Within GGA-PBEsol, NiAl7 in C2/m, #12 (-2.25% (001) biaxial strain) is found to have a longest Ni bond length in the first coordination shell of 2.791 Å and an out-of-plane strain normal to (001) of 1.831 %. Within PET-OMat-S (machine-learned potential), ordered Sc0.5In0.5N in Pm, #6 (+1.5% [100] uniaxial strain) is found to have a strain energy per atom of 2.245 meV per atom and a uniaxial tensile stress (negative in compression) of 3.869 GPa. Within PET-OMAD-S (machine-learned potential), Re5As4 in I4/m is found to have an elastic stiffness c44 of 59.02 GPa. Within GGA-PBE, Zn2SiO4 in I4/mmm, #139 is found to have an average volume per atom of 10 Å³/atom. In the lab, Zn2SiO4 (R-3) shows a volume of 12.52 Å³/atom (diffraction). Within GGA-PBEsol, Mg4SnGeSi2N8 in P1, #1 (-2% [001] uniaxial strain) is found to have an average volume per atom of 12 Å³/atom. Within GGA-PBEsol, Mg2SiO4 in P-3m1, #164 (+2% [0001] uniaxial strain, lateral dimensions fixed) is found to have a conduction-band effective mass of 0.40 m0. Within GGA-PBEsol, ordered Ru2Si0.25Ge0.75 in P-6m2, #187 (remark: doubtful: the average over energy may be far from the value at the Fermi level itself, and can even change the other way) is found to have a density of states within about 0.4 eV of the Fermi energy of 1.241 states/eV per atom. Within GGA-PBE, a nanosheet of MoReS4 is found to have an average nearest-neighbor distance of 2.395 Å, a separation of the outermost nuclei along the surface normal of 3.271 Å, a unit-cell parameter a of 3.139 Å, a lattice constant b of 5.560 Å and an avg. NN distance at the S site (3 neighbors) of 2.414 Å. Within TASK, MoSTe in R3m, #160 (at a pressure of 4 GPa) is found to have a conduction-band effective mass of 0.50 m0. Within r²SCAN, Ru2Al9 in P21/c (at 6 GPa) is found to have a density of states within about 0.4 eV of the Fermi energy of 0.351 states/eV per atom. Within HSE06@PBE, 4H-ZnSe in P6_3mc, #186 is found to have a computed VBM–CBM gap of 2.4 eV. Experimentally, ZnSe (F-43m) has a band gap of 2.7 eV (p-type). L12 Ni3Fe was studied in r²SCAN (remark: doubtful), where its average Fermi velocity equals 3.755 10⁵ m/s. Within PW91, ordered In0.5Al0.5As in P-6m2, #187 is found to have a formation energy of -0.1 eV/atom. Within GGA-PBEsol, LuYAl2O6 in P4/mmm (at 16 GPa) is found to have a unit-cell parameter a of 3.580 Å, a c lattice constant of 7.160 Å, a crystallographic density Dx of 7.487 g/cm³, an average nearest-neighbor distance of 1.935 Å, a shortest O–neighbor distance in the first coordination shell of 1.779 Å and a longest O bond length in the first coordination shell of 1.801 Å. Within GGA-PBE, Sc2BiAlO6 in R3, #146 is found to have a conduction-band effective mass of 1.02 m0. ordered Ga0.5Al0.5As in Cm, #8 (+1.6% [100] uniaxial strain, lateral dimensions fixed) was studied in TPSS, where its computed VBM–CBM gap equals 1.2 eV. Zr2VN3 in P-6m2, #187 was studied in GGA-PBE, where its density of states within about 0.2 eV of the Fermi energy equals 0.626 states/eV per atom. HfZr2O6 in I4/mmm was studied in GGA-PBE (remark: doubtful), where its directional harmonic mean hole mass ⟨1/mh*⟩⁻¹ equals 0.714 m0. Within rigid-ion Morse (force field), Ba6SiGeO10 in I-42m, #121 (+0.5% (110) biaxial strain) is found to have a strain energy per atom of 0.328 meV per atom and a ⟨σ∥⟩ (tension positive) of 0.605 GPa. Within GGA-PBEsol, Si4CGe3 in Amm2, #38 (+1% [010] uniaxial strain) is found to have a unit-cell parameter a of 3.677 Å, a lattice constant b of 7.593 Å, a c lattice constant of 10.52 Å, a crystallographic density Dx of 3.869 g/cm³, an average nearest-neighbor distance of 2.206 Å and a shortest C–neighbor distance in the first coordination shell of 2.104 Å. Within r²SCAN, H2Mg2SiO5 in Imm2, #44 is found to have an average volume per atom of 12 Å³/atom. InNaO in P4/mmm, #123 (+0.5% (001) biaxial strain) was studied in GGA-PBE, where its density of states within about 0.2 eV of the Fermi energy equals 0.219 states/eV per atom, its strain energy per atom equals 0.199 meV per atom and its ⟨σ∥⟩ (tension positive) equals 0.391 GPa. Within GGA-PBEsol, Ti4C3N in Pm-3m, #221 (+3% [001] uniaxial strain) is found to have a crystallographic density Dx of 5.056 g/cm³, an average nearest-neighbor distance of 2.123 Å, a shortest C–neighbor distance in the first coordination shell of 2.123 Å, a longest C bond length in the first coordination shell of 2.199 Å and an average transverse strain of -0.516 %. Within GW (G0W0@PBE), zinc-blende GaP in F-43m, #216 (cell parameters taken from AlP) is found to have a computed VBM–CBM gap of 2.2 eV. As measured, GaP (F-43m) has a band gap of 2.25 eV (p-type).